Q: What does PET-OMat-S (machine-learned potential) give for Pb3S2Te (I4/mmm, No. 139) (uniaxial [001] strain of -0.5%)?
A: The volume per atom is 30.0 Å³/atom.

Task: estimate the PET-OMat-S+D3(BJ) (machine-learned potential) result for manganese dioxide (P42nm, No. 102) (+2% biaxial strain parallel to (001)).
Answer: volume per atom 9.9 Å³/atom
Measurements on unstrained MnO2 (P42/mnm) find a volume of 9.25 Å³/atom (diffraction).